Computed values

Q: What does r2SCAN give for lithium niobate-type magnesium titanate (remark: without LO-TO splitting)?
A: The highest phonon wavenumber at q = 0 (without LO–TO splitting) is 793 cm⁻¹.
Measurements on MgTiO3 (R-3) find a highest zone-centre phonon of 714 cm⁻¹ (powder, 293 K, Raman spectroscopy).

Task: estimate the PBEsol result for PdAuCuIn (F222).
Answer: mean density of states in a window of roughly ±0.4 eV centred on EF 0.344 states/eV per atom and highest Γ-point phonon frequency of the simulation cell 197.3 cm⁻¹